{"formula": "W5Ge3Si7", "sg": "Fmm2", "case": "-1% uniaxial strain along [100]", "xc": "PET-MAD-S 1.6 (machine-learned potential)", "mean atomic volume [Å3/atom]": 13.7}
{"formula": "NbRu", "sg": "Cmmm", "xc": "GGA-PBE", "mean atomic volume [Å3/atom]": 16.1, "experiment": "NbRu (P4/mmm): volume 15.21 Å³/atom (diffraction)"}
{"formula": "RhRu5", "sg": "C2/m", "case": "+1.6% (001) biaxial strain", "xc": "PET-OMat-S (machine-learned potential)", "mean atomic volume [Å3/atom]": 14.2}
{"formula": "PdNi9Al2", "sg": "P4/mmm", "case": "-2% biaxial strain in the (001) plane", "xc": "PET-OMat-S (machine-learned potential)", "mean atomic volume [Å3/atom]": 11.3}
{"formula": "t-hafnium oxide", "xc": "GGA-PBEsol", "mean atomic volume [Å3/atom]": 10.9, "experiment": "HfO2 (P21/c): volume 11.53 Å³/atom (diffraction)"}
{"formula": "bcc tantalum", "case": "+0.8% [110] uniaxial strain", "xc": "SevenNet-l3i5 (machine-learned potential)", "mean atomic volume [Å3/atom]": 18.3, "experiment": "unstrained Ta (Im-3m): volume 18.01 Å³/atom (diffraction)"}
{"formula": "CrTlOF3", "sg": "P21", "xc": "PBE+U", "mean atomic volume [Å3/atom]": 15.4}
{"formula": "W2Ta3C5", "sg": "C2/m", "xc": "WC", "mean atomic volume [Å3/atom]": 10.8}
{"formula": "WTaN2", "sg": "P3m1", "case": "+1.6% (0001) biaxial strain", "xc": "GGA-PBE", "mean atomic volume [Å3/atom]": 12.8}
{"formula": "Ag6InSi", "sg": "P4/mmm", "case": "+0.5% biaxial strain in the (001) plane", "xc": "PET-OMat-S (machine-learned potential)", "mean atomic volume [Å3/atom]": 18.1}
{"formula": "iridium (Ir)", "xc": "GGA-PBE", "mean atomic volume [Å3/atom]": 14.5, "experiment": "volume 14.15 Å³/atom (diffraction)"}
{"formula": "VTa3O10", "sg": "Pm", "case": "+1.5% (100) biaxial strain", "xc": "r2SCAN meta-GGA", "mean atomic volume [Å3/atom]": 13.6}